The Br_Te defect (3-fold site) in a sheet of GeBi2Te4 (substituted fraction x = 1/16) was studied in DFT (PBE) (remark: doubtful: the moment doesn't fit the electron count, so bands are partly filled on this k-mesh), where its net spin magnetisation per cell equals 0.764 μ_B and its max. atomic spin moment m_s equals 0.031 μ_B. the 2H-SiC(10-10) surface in P63mc, hexagonal (8.0 Å layer with hydrogen surface passivation) was studied in PBE+rVV10L, where its ionization energy equals 5.0 eV. Within optB88-vdW, the 3R-AgInO2(11-20) surface (4.9 Å slab) (remark: doubtful: it includes the strain energy of another functional's geometry) is found to have a surface energy of 1.2 J m⁻². Measurements on In2Te3 (F-43m) find a volume of 35.18 Å³/atom (diffraction). Within DFT (PBEsol), Bi2Te3-type In2Te3 is found to have an atomic volume of 30 Å³/atom.